DFT results

[DFT (PBE)] wurtzite Si0.5Ge0.5: hole effective mass (harmonic mean over directions) = 0.165 m0
[PET-MAD-S 1.6 (machine-learned potential)] Nb3Mo3C2N4 (P-3m1) (remark: without LO-TO splitting): highest-frequency Γ mode without LO–TO splitting = 585 cm-1
[PET-OMat-S (machine-learned potential)] samarium monotelluride (P63/mmc), starting from the NiAs-type structure: average volume per atom = 31.6 A^3/atom
[DFT (PBEsol)] LiFeP (P4/nmm), +4.5% uniaxial strain along [110], other dimensions held: calculated band gap = 0.00 eV
[DFT-LDA] 1T-tantalum disulfide (P-3m1), at a pressure of 4 GPa: softest optical mode frequency at q = 0 (negative if unstable) = 244.8 cm-1
[DFT (PBE)] cesium lithium chromate (F-43m), +3% biaxial strain parallel to (111): average volume per atom = 20.7 A^3/atom
[DFT (PBEsol)] BaHfAl4 (F-43m), -1% biaxial strain in the (111) plane: density of states N(E) averaged over approximately EF ± 0.2 eV = 0.724 states/eV per atom
[r2SCAN+rVV10] KBiPb2O6 (I-42m) (remark: doubtful): hole effective mass (harmonic mean over directions) = 2.514 m0
[DFT (PBEsol)] pyrochlore Gd2Mo2O7, uniaxially strained by +0.5% along [001]: density of states N(E) averaged over approximately EF ± 0.4 eV = 0.488 states/eV per atom, DOS spin polarization near EF = 16.50 %, maximum local spin moment = 6.796 Bohr magnetons, strain energy Es = 0.172 meV per atom, axial stress under uniaxial loading (tensile positive) = 1.110 GPa [lab value: unstrained Gd2Mo2O7 (Fd-3m): ordered moment = 5.7 μB (for Gd, 1.7 K, neutron powder diffraction)]
[DFT-LDA] ZrSi (Cmmm), started as Cmmm: density of states N(E) averaged over approximately EF ± 0.4 eV = 0.517 states/eV per atom
[DFT (PBE)] ordered Sn0.25Ge0.75 (P-4m2), Pmm2 atomic arrangement: average volume per atom = 26.9 A^3/atom
[DFT (PBEsol)] orthorhombic perovskite calcium titanate, uniaxially strained by +0.5% along [001]: average volume per atom = 11.0 A^3/atom [lab value: unstrained CaTiO3 (Pnma): volume = 11.18 Å³/atom (diffraction)]
[SevenNet-l3i5+D3(BJ) (machine-learned potential)] cubic barium titanate (Pm-3m): average volume per atom = 12.9 A^3/atom [lab value: volume = 12.87 Å³/atom (diffraction)]
[DFT (PBEsol)] δ-WN (P-6m2), on the lattice of WC (remark: without LO-TO splitting): highest-frequency Γ mode without LO–TO splitting = 470 cm-1
[PBEsol+SOC] Cs3Sr intermetallic (Pm-3m), at the lattice parameters of Rb3Sr: density of states N(E) averaged over approximately EF ± 0.2 eV = 1.337 states/eV per atom, ⟨vF⟩ = 2.935 10⁵ m/s
[PET-MAD-S 1.6 (machine-learned potential)] La2Ir2Ga3Sb3 (lanthanum iridium gallium antimonide) (Cm), +1% biaxial strain parallel to (001): strain energy Es = 1.876 meV per atom, average in-plane stress (tensile positive) = 1.259 GPa
[GW (G0W0 from PBE)] fluorite-type magnesium fluoride: calculated lowest direct band-gap energy E_dir = 11.00 eV [lab value: MgF2 (P42/mnm): optical gap = 11.8 eV (single crystal, approximate one-photon absorption edge)]
[DFT (PBE)] ordered ZnSe0.5Te0.5 (P3m1), +1.5% [11-20]/[1-100] shear strain: nearest-neighbor distance averaged over all atoms = 2.534 Å, shortest bond length from Se to its first coordination sphere = 2.486 Å, maximum distance from Se to its first-shell neighbors = 2.556 Å
[rigid-ion Morse (force field)] t-zirconia, -3.6% biaxial strain parallel to (001) (remark: doubtful): average volume per atom = 10.4 A^3/atom [lab value: unstrained ZrO2 (P42/nmc): volume = 11.13 Å³/atom (diffraction)]
[RPBE] PbPdCo2O4 (lead palladium cobalt oxide) (P2/m) (remark: doubtful: it includes the strain energy of another functional's geometry): ΔEf = -0.70 eV per atom
[r2SCAN meta-GGA] SrWO3 (strontium tungsten oxide) (Pm-3m), at the lattice parameters of BaWO3: nearest-neighbor distance averaged over all atoms = 2.193 Å, average nearest-neighbor distance at the 12-coordinate Sr site = 2.864 Å
[HSEsol] SnHfSi2O8 (Cmmm), at the lattice parameters of SnGeSi2O8: calculated lowest direct band-gap energy E_dir = 5.131 eV
[PBE+D3(BJ)] Cu6STe5 (Pmm2), +1.5% biaxial strain parallel to (001): average volume per atom = 20.6 A^3/atom
[DFT (PBEsol)] rock-salt NbC (Fm-3m): B0 = 322 GPa [lab value: bulk modulus = 281 GPa (powder, synchrotron X-ray diffraction in a diamond anvil cell to 38 GPa)]
[DFT-LDA] In2ScAlO6 (indium scandium aluminum oxide) (Cm), uniaxial ε_[100] = -3%, ε⊥ = 0 (remark: doubtful): hole effective mass (harmonic mean over directions) = 2.862 m0
[DFT (PBE)] ordered Mg0.5Zn0.5O (P-4m2), +1.5% [100]/[001] shear strain: static εr = 7.7
[r2SCAN meta-GGA] silica (Pccn): conduction-band effective mass = 0.52 m0 [lab value: SiO2 (amorphous): electron mass = 0.5 m_e (film, tunnelling effective mass, thermally grown thin oxide, Fowler-Nordheim tunnelling)]
[DFT (PBE)] silicon carbide (P-6m2): density of states N(E) averaged over approximately EF ± 0.2 eV = 0.287 states/eV per atom, ⟨vF⟩ = 10.78 10⁵ m/s, structural energy difference relative to the P3m1 form = 1296 meV per atom
[rigid-ion Morse (force field)] GeSi2O6 (C2): average volume per atom = 13.7 A^3/atom
[BLYP] TiCr2Ge6 (titanium chromium germanide) (C222), -4.5% biaxial strain parallel to (001): net magnetic moment μ = 0.22 μB/atom
[rigid-ion Morse (force field)] TiSiO4 (Cmmm): softest optical mode frequency at q = 0 (negative if unstable) = 38.61 cm-1
[PET-OMat-S (machine-learned potential)] BaBi2 intermetallic (Cmcm): average volume per atom = 38.5 A^3/atom